Formula	Symmetry	System	Method	Remark	Result	lab value
Mg2SnGeO6	R3	-	PBE+U	-	calculated band-gap energy 2.54 eV	-
VSnSe4	P2/m	-	PBE+D3(BJ)	-	heat of formation -0.45 eV per atom	-
Pt4GeSi3	Cmc21	-1% (001) biaxial strain	PET-OMAD-S (machine-learned potential)	-	mean atomic volume 15.1 Å³/atom	-
Ga2AsSb	P3m1	-	PBEsol+D3	-	heat of formation -0.18 eV per atom	-
Ti2HfMoC4	C2/m	-	LDA	-	heat of formation -0.79 eV per atom	-
In2GaSe4	-	2D sheet, +1.5% equibiaxial in-plane strain	PBEsol	doubtful	WF 4.17 eV	-
MgTiO3	R3m	-	PBE	doubtful: the cell isn't fully relaxed	average electron effective mass 0.42 m0	-
Fe6Co6PtNi	P4mm	-	PBEsol	-	density of states N(E) averaged over approximately EF ± 0.4 eV 0.910 states/eV per atom; spin polarization ratio near the Fermi energy -61.32 %; largest on-site spin moment 2.766 μB	-
V2O2Te	I41md	pressure: 10 GPa	PBEsol	-	relative volume change -15.94 %	-
SiO2	Imma	+1.6% (100) biaxial strain	r2SCAN	-	mean atomic volume 18.9 Å³/atom	unstrained SiO2 (P3221): volume 12.56 Å³/atom (298 K, diffraction)
ZrTaC2	P4/mmm	-	PBE	-	density 10.22 g cm⁻³; average distance from each atom to its closest neighbor 2.282 Å; a 3.247 Å; length of lattice vector c 4.565 Å; avg. NN distance at the Zr site (6 neighbors) 2.292 Å	-
RuIrAg2Al5	Pmm2	-	PET-OMat-S (machine-learned potential)	-	heat of formation 0.11 eV per atom	-
SnSi4C5	P3m1	shear strain of +2.25% between the [1-100] and [11-20] directions	HSE06@PBE	-	calculated direct band gap 3.309 eV	-
Ge2Sc2Te5	P-3m1	ε_[1-100] = +3%, uniaxial	optB86b-vdW	doubtful	average electron effective mass 0.39 m0	-
C40 TaSi2	-	-1.5% (11-20) biaxial strain	LDA	-	density of states N(E) averaged over approximately EF ± 0.2 eV 0.324 states/eV per atom	-
Ge3Si3N8	Imm2	+3% (001) biaxial strain	r2SCAN	-	first-shell N bond distance (max.) 2.026 Å; strain perpendicular to the (001) plane -2.265 %	-